DFT-LDA predicts that RbICl (space group P-1, No. 2) (remark: doubtful) has a formation energy of -1.58 eV/atom. DFT-LDA gives Cs3AuO (space group Pm-3m, No. 221) a volume of 34.9 Å³/atom. In experiments on Cs3AuO (P63/mmc), the volume is 37.49 Å³/atom (diffraction).